DFT results

The (110) surface of galena (PbS) in Fm-3m (10.4 Å film) was studied in PBEsol, where its vacuum work function equals 4.25 eV. In the lab, PbS (Fm-3m) shows a work function of 4.8 eV.

A (11-20) slab of ScAlO3 in R3c (10.1 Å film) was studied in LDA (remark: doubtful: it includes the strain energy of another functional's geometry), where its surface energy equals 1.91 J/m2.

A Ge-for-As substitution (GeAs) in chalcopyrite BeSiAs2 (1 in 16) was studied in HSE06 (remark: doubtful: the moment doesn't fit the electron count, so bands are partly filled on this k-mesh), where its calculated widest band gap in the vicinity of the Fermi level equals 0.965 eV, its calculated energy gap between occupied and unoccupied states equals 0.000 eV, its total spin magnetic moment of the cell equals 0.738 μB and its largest on-site spin moment equals 0.172 μB.

A (1 0 0) slab of C54-TiSi2 (3.6 Å film) was studied in PBEsol, where its vacuum work function equals 3.96 eV. As measured, TiSi2 (Fddd) has a work function of 4 eV.

Within r2SCAN, Sn2GeC3Si4 in Cm is found to have a mass density of 4.641 g cm⁻³, a mean distance to the closest neighbouring atom of 2.036 Å, a unit cell dimension a of 20.57 Å, a unit-cell parameter b of 3.175 Å, a lattice parameter c of 5.154 Å and an angle between the a and c axes of the conventional cell of 102.9 degrees.

A (0 1 0) slab of Zr6CN5 in Cmmm (13.7 Å film) was studied in PBEsol, where its surface energy equals 1.48 J/m2.

Within optB88-vdW, a Ga-for-Si substitution (GaSi) in tetragonal WSi2 (1 in 18) (remark: doubtful: it includes the strain energy of another functional's geometry) is found to have a substitution energy of 0.27 eV.

A freestanding sheet of α-GeS (2 layers) was studied in HSE06@PBE, where its EA equals 3.16 eV. In experiments on GeS (Pnma), the electron affinity is 4.11 eV (photoemission ionisation energy minus band gap).

Within MACE-MPA-0 (machine-learned potential), the (100) surface of alpha-PbO2-type GeO2 in Pbcn (8.8 Å film) is found to have a surface energy of 1.45 J/m2.

Within PBEsol+U, Cd3ZnTe2S2 in Cmm2 is found to have an average volume per atom of 27.8 A^3/atom.

2H beta-GaSe was studied in PET-OMat-S (machine-learned potential) (remark: doubtful: it includes the strain energy of another functional's geometry), where its formation energy from the elements equals -0.57 eV/atom. Experiment gives GaSe (phase not stated) a formation enthalpy of -146.4 kJ/mol (298 K).

Within PBEsol, Y2TaNbO8 in P2 is found to have an average volume per atom of 12.1 A^3/atom.

Within PBE, the (001) surface of PdTe2 in Pa-3 (16.7 Å film) is found to have a surface energy of 0.23 J/m2.

Within PET-OMAD-S (machine-learned potential), AlIn2N3 in Cmc21 is found to have an energy relative to the composition-weighted average of InN and AlN in their P63mc forms of 6.813 meV/atom.

Within PBE+D3(BJ), a Bi-for-Se substitution (BiSe) in SnSSe in P-3m1 (1 in 8) (remark: doubtful) is found to have a lattice parameter c of 11.86 Å, a mean dopant–neighbour distance over the 3 closest atoms of 3.125 Å and a relative change in volume per atom of -0.014 %.

Within MACE-MPA-0 (machine-learned potential), LaNd3Zr4O14 in R-3m is found to have an average volume per atom of 14.4 A^3/atom.

A Ga-for-As substitution (GaAs) (next to 3 Cr and 6 Ni) in CrNiAs in P-62m (1 in 9) was studied in PBE, where its unit cell dimension a equals 6.190 Å, its lattice parameter c equals 3.649 Å, its mean dopant–neighbour distance over the 9 closest atoms equals 2.464 Å and its relative change in volume per atom equals -0.112 %.

Within PBE, Ta substituting for Ti in TiAlAs in Fdd2 (under +2.4% of biaxial strain in the (001) plane (on the ordered crystal's own axes), 1 in 8) is found to have a unit cell dimension a of 5.174 Å, a unit-cell parameter b of 9.105 Å, a lattice parameter c of 8.489 Å, a mean dopant–neighbour distance over the 10 closest atoms of 2.843 Å and a relative change in volume per atom of 0.004 %.

Within PBE+D3(BJ), ordered W0.5Mo0.5Se2 in C2/m is found to have an average volume per atom of 19.7 A^3/atom.

Neutral antisite Si on the Ge sublattice (SiGe) in ordered Sn0.25Si0.25Ge0.5 in I-42d (under -3% of biaxial strain in the (001) plane, 32-atom cell, from the pure elements) was studied in PBEsol, where its E_f equals 0.05 eV.

A Br-for-Cl substitution (BrCl) (next to 1 Mg and 2 Zn) in a sheet of Mg2ZnCl6 (1 in 18) was studied in PBE, where its ionization potential equals 7.79 eV.

Within HSEsol, the (010) surface of In2GaSb2As in Imm2 (13.3 Å film) is found to have a calculated Eg^dir of 0.553 eV.

P substituting for Si in Ge2SiC in P3m1 (1 in 9) was studied in PW91, where its near-Fermi-level density of states (DOS, window half-width ≈ 0.4 eV) equals 0.185 states/eV per atom.

Within PBEsol, Ti6TaNbSi8 in Cmmm is found to have an average volume per atom of 14.5 A^3/atom.

Within WC, a neutral Sn monovacancy (VSn) in Ba2TiSnO6 in Amm2 (40-atom cell) is found to have a total spin magnetic moment of the cell of 4 μB and a largest on-site spin moment of 0.332 μB.

Within PBE, SiO2 in P-1 is found to have a unit cell dimension a of 5.050 Å, a unit-cell parameter b of 7.503 Å and a lattice parameter c of 7.541 Å.

Within r2SCAN, a Cl-for-O substitution (ClO) in BaWO4 in C2/c (1 in 16) is found to have a substitution energy of 3.16 eV.

Within SevenNet-0 (machine-learned potential), a Sr-for-K substitution (SrK) in KMgP in P4/nmm (1 in 8) is found to have a substitution energy of -0.74 eV.

A sheet of 2H-WSSe in P63mc (1 layer) was studied in PBE, where its hole conductivity effective mass (directional harmonic mean) equals 0.458 mₑ.

A (0 1 0) slab of TaNbW2O8 in Cmmm (7.0 Å film) was studied in LDA, where its vacuum work function equals 5.49 eV.

Within SevenNet-0 (machine-learned potential), BaCu2O2 in I41/amd is found to have an average volume per atom of 17.0 A^3/atom. As measured, it has a volume of 16.48 Å³/atom (diffraction).

Within PBE, a neutral O monovacancy (VO) (next to 1 Mg and 3 Zn) in ordered Mg0.5Zn0.5O in P3m1 (32-atom cell) is found to have an average outward breathing displacement of the defect's nearest neighbours of -0.090 Å and a greatest distance moved by any host atom of 0.147 Å.